Computed values

| compound | space group | system | theory | result | experimental value |
|---|---|---|---|---|---|
| B₂InIr₂ | I4/mmm, #139 | (105)-oriented surface | DFT (r2SCAN) | work function Φ 4.51 eV | - |
| MoZn7 | Fm-3m | - | the RPA on the rivals' mixture (on r²SCAN's orbitals) | RPA energy with respect to decomposition products -12 meV per atom | - |
| B2 AlNi | Pm3̄m, #221 | - | DFT (r2SCAN) | atomic volume 11.7 A^3/atom | volume 11.96 Å³/atom (diffraction) |
| RbTaO3 | R3m | - | DFT (r2SCAN) | calculated band gap 2.84 eV | - |
| orthorhombic LaTiO3 | Pnma | - | DFT (r2SCAN) | largest atomic magnetic moment 0.55 μB; net magnetization 0.00 T; magnitude of the spin polarization at the Fermi level 0.00 %; energy gain of the FM state over the most stable alternative spin configuration -14 meV per magnetic atom | ordered moment 0.45 μB (orthorhombic, for Ti, 10 K); LaTiO3 (phase not stated): saturation moment per atom 0.0014 μB (polycrystal, 4.2 K, weak ferromagnet, approximate value) |
| BiO₄Zr | P1̄, #2 | (001)-oriented surface | DFT (r2SCAN) | surface energy 0.85 J m-2 | - |
| ordered ZnSe₀.₅S₀.₅ | R3m, #160 | - | DFT (r2SCAN) | mass per unit volume 4.75 g/cm^3; energy above the convex hull of competing phases 13 meV per atom; cohesive energy per atom 3.01 eV/atom | - |
| tetragonal zircon BiVO4 | I41/amd | - | DFT (r2SCAN) | formation energy from the elements -2.12 eV/atom | - |
| MnP-type NiSi | Pnma, #62 | (001)-oriented surface, treated as non-magnetic | DFT (r2SCAN) | work function Φ 4.51 eV | NiSi (Pnma): work function 4.84 eV |
| C₃N₆Sc₂ | R3̄c, #167 | - | DFT (r2SCAN) | high-frequency dielectric constant ε_∞ (r2SCAN) 4.35 | - |
| inverse perovskite GeOSr₃ | Pnma, #62 | - | r²SCAN+rVV10 | electron DOS mass 0.29 mₑ; DOS effective mass m_d* for holes 0.46 mₑ; smallest splitting between the lowest and next conduction bands near the conduction band minimum 0.00 eV; minimum directional electron effective mass 0.14 mₑ; largest principal value of the conduction-band effective mass tensor 0.45 mₑ; energy separation between the CBM and the opposite-spin conduction band edge 0.00 eV | - |
| ScNi | Pm-3m | wavelength: 250, thickness: 10 | DFT-PBEsol | colour coordinate b* -2; CIE 1976 a,b chroma 3; solar absorptance of a flat surface 42 %; luminous transmittance in daylight (10 nm film) 41 %; width of the photon-energy range with indefinite permittivity 0.00 eV; 250 nm reflectivity contrast between light polarizations 0 points | - |
| Al₃Ge₂O₁₄SbSr₃ | P321, #150 | - | DFT (r2SCAN) | high-frequency dielectric constant ε_∞ (r2SCAN) 3.06 | - |
| InAlAs2 | R3m | - | hybrid DFT (HSE06) | aa component of the lattice thermal conductivity tensor at room temperature (phonon Boltzmann equation, DFT-HSE06) 28.70 W m⁻¹ K⁻¹; BTE-calculated LTC along the b axis at room temperature using HSE06 28.70 W m⁻¹ K⁻¹; lattice part of the thermal conductivity parallel to c at room temperature (Boltzmann transport theory, HSE06 hybrid DFT) 21.70 W m⁻¹ K⁻¹; HSE06 BTE mean free path Λ_50 at 50% thermal conductivity accumulation at room temperature 177.6 nm; average lattice thermal conductivity without isotope scattering at room temperature from the Boltzmann transport equation using HSE06 26.42 W m⁻¹ K⁻¹; fractional four-phonon scattering rate Γ_4/Γ_tot of heat-carrying phonons at room temperature from the HSE06 Boltzmann transport equation (BTE) 11.8 % | - |
| ordered Bi₂Te₁.₅Se₁.₅ | R3m, #160 | - | r²SCAN+D4 | shear elastic modulus 18 GPa; Young's modulus (Y) 44 GPa | - |
| CdGaSr | C2/m, #12 | - | DFT (r2SCAN) | ρ_ph(300 K) along the best-conducting direction (r2SCAN) 30.89 μΩ cm | - |